compound  space group  system  functional  remark  result  experiment
PtScY2  Pnma, No. 62  -  r2SCAN  -  average volume per atom 25.8 Å³/atom  -
GaPtZr4(201) surface  P4/mcc, No. 124  -  r2SCAN  -  surface energy γ 1.91 J/m²  -
Sr2Au3Bi  Fmmm  -  r2SCAN  -  magnetic moment per atom 0.00 μB per atom  -
CuKSe  P6_3/mmc, No. 194  -  HSEsol  -  average volume per atom 23.6 Å³/atom  volume = 24.06 Å³/atom (diffraction)
Sn8GeS8C7N8F8  Cm, No. 8  no spin  HSE06+D3  -  average volume per atom 19.6 Å³/atom  -
Ta5HfHo6N12  P-62m, No. 189  neutral nitrogen vacancy defect  r2SCAN  4f moments left out  total magnetic moment change ΔM upon vacancy formation 0.00 Bohr magnetons  -
TiSe5  Cmcm, No. 63  -  vdW-DF3-opt2  -  theoretical density 5.11 g cm⁻³; energy above the lowest-energy combination of other phases -12 meV per atom; Fermi-level density of states 0.01 per eV per atom  -
LaBa2SbO6(01-12) surface  R-3, No. 148  -  r2SCAN  -  EA (semi-local DFT) -0.23 eV; E_vac − E_VBM (semilocal DFT) 4.75 eV  -